Calculated properties

compound, symmetry, case, experimental value, method, remark, result
Nb4WMo3, P4/mmm, "Ta substituting for Mo (site 1 of 2), 1 in 12", -, vdW-DF2, doubtful: it includes the strain energy of another functional's geometry, ΔE_sub 0.25 eV
Sn₂GeSi, No. 186, "neutral Si-on-Sn antisite (next to 1 Si and 3 Sn), supercell size: 32 atoms, reference: pure elements", -, DFT (PBEsol), -, formation enthalpy -0.09 eV
Ti₂NSb, No. 194, -, -, r2SCAN+SOC, doubtful: it includes the strain energy of another functional's geometry, enthalpy of formation -1.16 eV per atom
GaRuSr₄O₈, No. 65, "neutral Ga self-interstitial, 28-atom simulation cell", -, HSE06 hybrid DFT, not the ground state, total spin magnetic moment of the cell 3 Bohr magnetons
lead iron tantalate (1 0 0) surface, No. 87, 11.2 Å thick film, -, r2SCAN meta-GGA, "not the ground state; doubtful: the cells may differ in a second way, such as a distortion that only some of them made, so their differences needn't come from the stated change", γ_surf 1.03 J/m^2
Ti5In4, I4/mmm, "(110) surface, 14.3 Å film", -, MACE-MPA-0 (machine-learned potential), -, γ_surf 1.28 J/m^2
Zn₂La₄O, No. 139, -, -, MACE-MPA-0 (machine-learned potential), without LO-TO splitting, highest Γ-point phonon frequency 268 cm-1
AlRuBa₂O₆, No. 225, -, -, HSE06 hybrid DFT, not the ground state, calculated widest DOS gap near the Fermi level EF 1.834 eV; calculated energy of the lowest unoccupied state relative to the highest occupied state 1.834 eV; largest on-site spin moment 2.030 Bohr magnetons
SrPd4Si, Pmma, "Ba substituting for Sr, 1 in 4", -, MS0, -, DOS near EF (about ±0.4 eV) 0.340 states/eV per atom
ZnRu₂W (1 1 0) surface, No. 123, 8.6 Å thick film, -, HISS, -, electron work function 5.01 eV
Al₃FeSi₂, No. 108, "Mn at the Fe position, sublattice concentration 1/4", -, DFT (PBEsol), -, DOS near EF (about ±0.4 eV) 0.278 states/eV per atom
AlLiK₂H₆, No. 225, "neutral H-site vacancy, supercell size: 40 atoms, reference: pure elements", -, vdW-DF2, -, formation enthalpy 1.68 eV
Pt2Cu5Ge, Pbam, -, -, HSE06 hybrid DFT, -, calculated Eg 0.00 eV
VPd5Au2, I4/mmm, "(100) surface, 3.9 Å film", -, DFT (PBEsol), -, γ_surf 1.72 J/m^2
Ga₂AsSb, No. 1, "Cd at the Ga position (site 4 of 4), sublattice concentration 1/16", -, PET-MAD-S 1.6 (machine-learned potential), -, ΔE_sub 0.71 eV
Heusler GaCo₂Fe (1 1 0) surface, -, 8.0 Å thick film, "bulk GaCo2Fe (Fm-3m): band gap = 0 eV (metallic, no gap)", DFT (PBEsol), -, calculated Eg 0.00 eV